DFT results

Ga6N5As (P31m) by GFN1-xTB (tight binding) => lowest ω_opt(Γ) (< 0 if imaginary) 84.22 1/cm
TiHgCu2S4 (I-42m) by B1WC => calculated minimum vertical band gap 1.535 eV
AlGa2InAs4 (Pmm2) by SevenNet-0 (machine-learned potential) (remark: without LO-TO splitting) => ω_max(Γ) 320 1/cm
rock salt sodium bromide by SCAN+rVV10 => volume 25 Å^3/atom [experiment: volume 26.65 Å³/atom (305 K, diffraction)]
Ca5Te3SSe (Cm), on the lattice of Sr5Te3SSe by PBEsol => lowest ω_opt(Γ) (< 0 if imaginary) 42.61 1/cm
Sn3Ge (Fm-3m) by HSE03 => calculated electronic band gap 0.0 eV
GaIn2As2Sb (Cm) by r²SCAN => lowest ω_opt(Γ) (< 0 if imaginary) 47.89 1/cm, mean phonon thermal conductivity κph at a temperature of 300 K 12.31 W/mK, average κL at room temperature (isotopically pure) 12.37 W/mK
hexagonal zirconium(II) oxide (P-62m), +5.4% shear strain between [0001] and [1-100] by HSE06 => average DOS within approximately ±0.2 eV of the Fermi level 0.018 states/eV per atom, strain energy 16.77 meV/atom, shearing stress (τ) 7.815 GPa